According to MACE-MPA-0 (machine-learned potential), Al2Ga2P3As (Fmm2) has a highest zone-centre vibration of the computed cell of 410.3 cm⁻¹.
According to HSEsol, Mg2Y2Au2AgZn (P-4m2) has a density of states within about 0.2 eV of the Fermi level of 0.492 states/eV per atom.
At the rVV10 level, YBi3S4Se2 (Pm) shows a hole mass (harmonic mean over directions) of 0.421 m_e, a shear modulus (Hill average) of 19.72 GPa, a Young's modulus (Hill average) of 50.08 GPa, a highest zone-centre vibration of the computed cell of 248.9 cm⁻¹, an energy of mixing from Bi2S2Se and Y2S2Se in the R-3m structure of 4.660 meV/atom and a Poisson's ratio (Hill average) of 0.270.
At the LC-ωPBE level, wurtzite cadmium(II) sulfide (under uniaxial strain of +1% in the [0001] direction) shows a calculated smallest direct gap of 7.023 eV. Experiment gives unstrained CdS (wurtzite, P63mc) a band gap of 2.41 eV (300 K).
According to r2SCAN+rVV10, Ag2CdSnSe4 (Pm) has an energy of formation of -0.33 eV per atom. When Ag2CdSnSe4 (orthorhombic, Cmc21) is measured, the formation enthalpy is -300.8 kJ/mol, or -0.3897 eV/atom (298 K, EMF).
According to PET-OMAD-S (machine-learned potential), BeCuGaSe3 (Cm) has a shear modulus (Hill average) of 34.13 GPa, a Young's modulus (Hill average) of 87.96 GPa, a Poisson's ratio (Hill average) of 0.289, a longitudinal speed of sound in a polycrystal of 4.658 km/s, a transverse speed of sound in a polycrystal of 2.538 km/s and an elastic Debye temperature of 311.5 K.
According to PET-OMat-S (machine-learned potential), NiCo2In3 (P4/mmm) has a bulk modulus of 116 GPa.
According to r²SCAN, BaPt2Cd2 (I4/mmm) (at 3 GPa) has a lattice constant a of 4.365 Å, a lattice constant c of 12.05 Å, a density of 10.89 g/cm³, a mean distance to the nearest neighbour of 2.818 Å and a mean distance from the Cd site to its 4 nearest neighbours of 2.775 Å.
At the SevenNet-l3i5 (machine-learned potential) level, CsRbHOI (Cm) shows a bulk modulus of 9 GPa.
At the r²SCAN level, Cs2SrGe2Se2S2 (C2/m) shows a mean distance from the Ge site to its 3 nearest neighbours of 2.541 Å.
According to PET-OMat-S+D3(BJ) (machine-learned potential), Na4BaAs2 (R-3m) has an energy of formation of -0.62 eV per atom.
According to r²SCAN, SrPtF (R-3m) has an energy of formation of -2.46 eV per atom.
According to r²SCAN, Zn2As2O7 (zinc pyroarsenate) (C2/c) has a mean distance from Zn to its 5 nearest neighbours of 2.030 Å.
At the PBEsol+U+D4 level, ZnInNO (Pmc21) (remark: without LO-TO splitting) shows a top optical phonon of 581 cm⁻¹.
At the r²SCAN level, LuGaAl2S6 (R3m) shows a hole mass (harmonic mean over directions) of 0.703 m_e.
At the MACE-MPA-0 (machine-learned potential) level, CoCuPt8 (Cmmm) shows a volume of 14.9 Å³ per atom.
At the HSE level, NbNi6Ga (P-6m2) (remark: doubtful: it includes the strain energy of another functional's geometry) shows an energy of formation of -0.20 eV per atom.
At the GAM level, MoPt2 (I4/mmm) shows an energy of formation of -0.08 eV per atom.
At the GGA-PBEsol level, Y3Pd2Cu (P4/mmm) shows a density of states within about 0.2 eV of the Fermi level of 0.606 states/eV per atom, a shear modulus (Hill average) of 34.05 GPa, a Young's modulus (Hill average) of 90.89 GPa, an elastic constant C11 of 130.5 GPa, an elastic constant C12 of 79.31 GPa and an elastic constant C13 of 65.45 GPa.
According to PET-OMat-S (machine-learned potential), Mg2Zn2S3Te (Cmmm) has a volume of 19.3 Å³ per atom.
According to PET-OMat-S (machine-learned potential), Ca2ScS3 (P-3m1) has a lowest optical phonon at the zone centre (negative if imaginary) of 132.4 cm⁻¹.
According to r²SCAN, half-Heusler LiCaP has a calculated smallest direct gap of 2.490 eV.
At the HSE level, cuprite dicopper oxide (at 8 GPa) shows a volume of 12.3 Å³ per atom. As measured, Cu2O (Pn-3m) at ambient pressure has a volume of 12.96 Å³/atom (diffraction).
According to revTPSS, Zr2S3Te (P3m1) has a calculated band gap of 0.00 eV.